Calculations on Al7GaN4P4 in Pm (+3% shear strain between [010] and [001]) with hybrid DFT (HSE06) (remark: doubtful: the step to a band edge, which was taken from another method's bands, may not hold here) yield a calculated smallest direct gap of 0.418 eV.

In experiments on CuCl (sphalerite, F-43m), the band gap is 3.4 eV (4.2 K, direct). Calculations on wurtzite cuprous chloride with PBE+rVV10L yield a calculated smallest direct gap of 0.467 eV.

In the lab, MgZnO2 (alloy, P63mc) shows a band gap of 4.5 eV (film). With PBE0, we obtain for MgZnO2 in P3m1 a calculated smallest direct gap of 3.912 eV.

With DFT-LDA, we obtain for Zn3CdS2SeTe in Cm (+1.5% biaxial strain in the (001) plane, other dimensions held) a calculated smallest direct gap of 0.245 eV.

With revPBE, we obtain for Cd$_4$Se$_3$Te in P3m1, no. 156 (+1.2% biaxial strain in the (0001) plane) a calculated smallest direct gap of 0.218 eV.

Calculations on YInAlN3 in P4mm (at 12 GPa) with HSE03 (remark: doubtful: the step to a band edge, which was taken from another method's bands, may not hold here) yield a calculated smallest direct gap of 0.874 eV.

Calculations on sinoite (disilicon dinitride oxide) (+3.6% biaxial strain in the (010) plane) with GW (G0W0 from PBE) yield a calculated smallest direct gap of 6.394 eV.

Experiment gives In0.75Ga0.25P (P63mc) a band gap of 1.6 eV (nanostructure, 10 K, photoluminescence assigned to band-to-band emission). With r2SCAN+rVV10, we obtain for In$_3$GaP$_4$ in P$\bar{4}$3m, no. 215 a calculated smallest direct gap of 1.411 eV.

With MS2, we obtain for Sr2CrMoO8 in I-4m2 (remark: doubtful) a calculated smallest direct gap of 3.050 eV.

When unstrained ScCuO2 (3-layer polytype, R-3m) is measured, the optical gap is 3.88 eV (powder, UV-vis absorption spectra). With hybrid DFT (HSE06), we obtain for 2H-ScCuO$_2$ (+1.6% biaxial strain in the (0001) plane) (remark: doubtful: the step to a band edge, which was taken from another method's bands, may not hold here) a calculated smallest direct gap of 3.879 eV.

As measured, unstrained BaTiO3 (tetragonal, P4mm) has a smallest direct gap of 3.05 eV (single crystal, 298 K, from k^2 extrapolation, optical absorption edge). Calculations on tetragonal barium titanium oxide (+5.4% shear strain between [110] and [001]) with DFT (PBEsol) (remark: doubtful: the cells may differ in a second way, such as a distortion that only some of them made, so their differences needn't come from the stated change) yield a calculated smallest direct gap of 2.483 eV.

With PBE0@PBE, we obtain for BaAl$_2$SnO$_6$ in R32, no. 155 (at 7.5 GPa) a calculated smallest direct gap of 2.392 eV.